Calculated properties

formula; symmetry; functional; average volume per atom [Å3/atom]; experimental value
Mg2Pd5Bi intermetallic; I4/mmm, no. 139; DFT-r2SCAN; 16.4; -
bismuth gold indium selenide (BiAuIn4Se8); R3m, no. 160; r2SCAN+rVV10; 26.9; -
ordered BaIn0.5Ga0.5; Amm2, no. 38; DFT-r2SCAN; 37.7; -
Ta4NiAl; P4/mcc; DFT-r2SCAN; 16.4; -
C18H10Cl2N2O; P-1; r2SCAN+rVV10; 11.3; -
Pd5Cu6Au intermetallic; Cmmm, no. 65; DFT-r2SCAN; 13.4; -
Y4AgZn intermetallic; P4/mmm, no. 123; DFT-r2SCAN; 26.7; -
zinc manganese sulfide (ZnMn4S8); R-3m, no. 166; DFT-r2SCAN; 18.8; -
Hf5Si3; I4/mcm; DFT-r2SCAN; 18.2; -
Sc5Ir6Ga intermetallic; Immm, no. 71; DFT-r2SCAN; 16.0; -
lithium cadmium iodide (Li6CdI8); Fm-3m, no. 225; r2SCAN+rVV10; 28.5; -
ScTiAl2; P4/mmm; DFT-r2SCAN; 17.9; -
Y2PdCu3Ge4; P-4m2; DFT-r2SCAN; 17.1; -
CaNiGa2; Cmcm; DFT-r2SCAN; 18.0; volume 18.29 Å³/atom (293 K, diffraction)
lanthanum yttrium actinium selenide (LaY2AcSe4); P2/m, no. 10; r2SCAN+rVV10; 26.5; -
BaRhGe2; Cmcm; DFT-r2SCAN; 22.8; -
Mg2ZrPd2 intermetallic; Cmmm, no. 65; DFT-r2SCAN; 19.0; -
Cs2Cr(NO3)5; P3_221, no. 154; r2SCAN+U; 15.6; volume 15.23 Å³/atom (diffraction)
Sb3Te2S2; C2/m; r2SCAN+rVV10; 29.4; -
KCa2Ta3O10; P4/mmm; DFT-r2SCAN; 14.3; -
magnesium palladium arsenide (MgPd5As2); C2/m, no. 12; DFT-r2SCAN; 15.7; -
Yb2Ge; Pnma; DFT-r2SCAN; 25.7; volume 27.43 Å³/atom (diffraction)
Eu(HF2)2; Fddd; DFT-r2SCAN; 12.4; -
K2SeI2Br4; I4/m; r2SCAN+rVV10; 33.4; -